r2SCAN meta-GGA gives rhombohedral Nb2CrMo3 [R-3m, no. 166] a density of states within about 0.4 eV of the Fermi level of 1.023 states/eV per atom, a highest zone-centre vibration of the computed cell of 365.8 cm⁻¹ and an energy of mixing from NbCr2 and NbMo2 in the Fd-3m structure of 17.82 meV/atom.

rev-vdW-DF2 gives 2H-tungsten disulfide (uniaxial strain ε = +1% along [11-20]) a volume of 18 Å³ per atom. Experimentally, unstrained WS2 (P63/mmc) has a volume of 17.68 Å³/atom (diffraction).

r2SCAN meta-GGA predicts that trigonal IrPt2Al2 [P-3m1, no. 164] (20 GPa) has a lattice constant a of 4.001 Å, a lattice constant c of 5.025 Å, a density of 15.17 g/cm³, a mean distance to the nearest neighbour of 2.447 Å, a shortest distance from Al to its first shell of neighbours of 2.441 Å and a longest distance from Al to its first shell of neighbours of 2.904 Å.

r2SCAN meta-GGA predicts that orthorhombic BaSrMn2Sn2Sb2 [Amm2, no. 38] has a net moment of 1.0 μB per atom.